GaSb in I-4m2 by DFT-PBE -> volume per atom 24.9 Å³ per atom
D03-ordered triiron aluminide by DFT-PBEsol -> volume per atom 11.3 Å³ per atom
3R-tantalum disulfide in R3m, rhombohedral by PBE+D3(BJ) -> volume per atom 18.7 Å³ per atom; vs expt.: TaS2 (Fmm2): volume 35.06 Å³/atom (diffraction)
matlockite-type BaFI in P4/nmm, tetragonal by SevenNet-l3i5 (machine-learned potential) -> volume per atom 30.6 Å³ per atom; vs expt.: volume 28.74 Å³/atom (diffraction)
InGaNAs in P3m1 by DFT-PBE -> volume per atom 19.7 Å³ per atom
Th3Sc in Pm-3m, cubic by DFT (LDA) -> volume per atom 28.3 Å³ per atom
NaGaTe2 in I-42d, tetragonal by DFT-r2SCAN -> volume per atom 33.7 Å³ per atom
Ti2N2ClBr in Pmm2, orthorhombic by DFT (LDA) -> volume per atom 16.5 Å³ per atom
BaSrCu4O4 in I-4m2, tetragonal by DFT-r2SCAN -> volume per atom 15.6 Å³ per atom
PdSeS in Pca2_1, orthorhombic by DFT-PBEsol -> volume per atom 19.8 Å³ per atom
InGa3As3Sb in Cm by MACE-MPA-0 (machine-learned potential) -> volume per atom 26.7 Å³ per atom
cadmium stannate in Pbam, orthorhombic by DFT-PBEsol -> volume per atom 12.7 Å³ per atom; vs expt.: volume 12.51 Å³/atom (diffraction)
BaPbSr2Ti4O12 in P4/mmm, tetragonal by DFT-r2SCAN -> volume per atom 12.2 Å³ per atom
zinc silicate in Pbam, orthorhombic by DFT-r2SCAN -> volume per atom 9.1 Å³ per atom; vs expt.: Zn2SiO4 (R-3): volume 12.46 Å³/atom (diffraction)
chalcopyrite copper indium sulfide in I-42d, tetragonal by DFT-PBE -> volume per atom 21.8 Å³ per atom; vs expt.: volume 21.04 Å³/atom (diffraction)
hexagonal FeGe in P6/mmm by SevenNet-0 (machine-learned potential) -> volume per atom 14.4 Å³ per atom; vs expt.: FeGe (P213): volume 12.89 Å³/atom (diffraction)
calcium hydride in P4_2/mnm, tetragonal by DFT-r2SCAN -> volume per atom 15.7 Å³ per atom; vs expt.: CaH2 (Pnma): volume 12.23 Å³/atom (293 K, diffraction)
trirutile magnesium tantalate by PET-MAD-S 1.6 (machine-learned potential) -> volume per atom 11.4 Å³ per atom; vs expt.: volume 11.38 Å³/atom (diffraction)
chalcopyrite silver gallium telluride by DFT (LDA) -> volume per atom 29.0 Å³ per atom; vs expt.: volume 29.51 Å³/atom (diffraction)
zincblende SiGe by GFN1-xTB (tight binding) -> volume per atom 23.1 Å³ per atom
PbSiC2 in P3m1, trigonal by DFT-PBE -> volume per atom 14.3 Å³ per atom
InAl2GaAsPSb2 in Cm, monoclinic by PBE+D3 -> volume per atom 27.0 Å³ per atom
NiAs-type manganese arsenide by DFT-PBE -> volume per atom 15.9 Å³ per atom; vs expt.: MnAs (Pnma): volume 16.73 Å³/atom (diffraction)
Ga5P3As2 in R3m, rhombohedral by DFT-PBE -> volume per atom 22.0 Å³ per atom
InGa3N4 in Pm-3m, cubic by DFT-PBEsol -> volume per atom 10.4 Å³ per atom
K2NiAs2 in Cmcm by DFT-r2SCAN -> volume per atom 26.4 Å³ per atom; vs expt.: volume 26.32 Å³/atom (diffraction)
CdSnPAs in R3m, rhombohedral by PET-MAD-S 1.6 (machine-learned potential) -> volume per atom 27.2 Å³ per atom
Cu3AgSO in R3m, rhombohedral by MACE-MPA-0 (machine-learned potential) (remark: doubtful: it relaxed to a cell whose proportions differ from the given one's by over 8%) -> volume per atom 17.7 Å³ per atom
rhombohedral antimony by DFT-PBEsol -> volume per atom 29.6 Å³ per atom; vs expt.: volume 29.96 Å³/atom (4 K, diffraction)
CoNiSnSi in P4mm, tetragonal by PET-OMat-S (machine-learned potential) -> volume per atom 14.1 Å³ per atom
CuSnO2 in P4mm, tetragonal by rev-vdW-DF2 -> volume per atom 16.1 Å³ per atom
Rb2LiRhCl6 in P-3m1, trigonal by PET-MAD-S 1.6 (machine-learned potential) -> volume per atom 25.3 Å³ per atom